Task: estimate the r2SCAN result for Ir3Si [I4/mcm].
Answer: mean coefficient of linear thermal expansion at 1000 K 8.0 10⁻⁶/K and mean coefficient of linear thermal expansion at 1300 K 8.1 10⁻⁶/K

Task: estimate the r2SCAN result for TiPt8 [I4/mmm].
Answer: free-carrier plasma frequency 6.0 eV, Fermi-surface rms of the electron group velocity 0.46 ×10⁶ m/s, total DOS at the Fermi level (both spins) 0.96 per eV per atom, λ 0.36, electron–phonon transport coupling constant λtr 0.38 and phonon energy at which the cumulative transport electron-phonon coupling reaches half its total 13 meV

Task: estimate the r2SCAN result for Ca2Al2SiO7 [P-421m] (remark: without LO-TO splitting).
Answer: highest optical phonon frequency at Γ 1011 cm^-1

Q: What does r2SCAN+rVV10 give for GeHfTe4 [Cmc21] (remark: without LO-TO splitting)?
A: The highest optical phonon frequency at Γ is 229 cm^-1.
In the lab, GeHfTe4 (Cmc21) shows a highest zone-centre phonon of 229.3 cm⁻¹ (single crystal, polarized Raman).

Task: estimate the r2SCAN result for CdCu2S3SeSi [Cm].
Answer: vibrational contribution to the free energy at 50 K 38 meV per atom, vibrational contribution to the free energy at 100 K 34 meV per atom, vibrational contribution to the free energy at 200 K 16 meV per atom, vibrational contribution to the free energy at 298 K -12 meV per atom, vibrational contribution to the free energy at 600 K -140 meV per atom and vibrational contribution to the free energy at 1000 K -368 meV per atom

Task: estimate the r2SCAN result for strontium metaborate [Pbcn].
Answer: rate of change of the top mode's frequency with pressure 7.7 cm-1/GPa, Grüneisen constant of the highest-frequency vibration 0.30, lowest Grüneisen parameter among modes from 50 cm-1 upward -1.2 and K 61 GPa

Task: estimate the r2SCAN+rVV10 result for rubidium silver iridium chloride (Rb2AgIrCl6) [Fm-3m] (remark: has imaginary modes).
Answer: most negative phonon frequency -32 cm^-1 and high-frequency edge of the phonon DOS 345 cm^-1

Q: What does r2SCAN+U give for barium chromium niobium oxide (Ba2CrNbO6) [P63/mmc] (T/K = 600)?
A: The phonon frequency below which 50% of the heat is carried is 60 cm^-1 and the phonon frequency below which 90% of the heat is carried is 247 cm^-1.

Task: estimate the r2SCAN result for jeremejevite (Al6B5F3O15).
Answer: αe 1.94, electron polaron stabilization energy 211 meV, electron effective mass including polaronic renormalisation 0.90 m₀ and average energy of the polar longitudinal-optic modes 106 meV

Q: What does r2SCAN give for AgInSiS4 [I-4]?
A: The specific isochoric heat capacity cv at T = 298 K is 0.404 kJ/(kg K).

Task: estimate the r2SCAN+U result for iron indium aluminum oxide (FeIn2AlO6) [R3] (T/K = 600).
Answer: cubic-to-harmonic force ratio in percent at classical thermal displacements 20, four-phonon percentage of the total scattering rate of heat-carrying phonons 8 and coherence contribution to lattice thermal conductivity in percent 11

Q: What does r2SCAN+rVV10 give for beta-technetium trichloride (T/K = 600)?
A: The κph is 3.6 W m⁻¹ K⁻¹, the isotope-pure lattice thermal conductivity (LTC) is 3.6 W m⁻¹ K⁻¹, the lattice thermal conductivity at a crystallite size of 100 nm is 2.7 W m⁻¹ K⁻¹, the thermal diffusivity of the lattice is 1.9 mm²/s, the CV/V is 1.89 MJ/(m³ K) and the heat-capacity-weighted relative anharmonic linewidth (% of phonon frequency) is 2.3.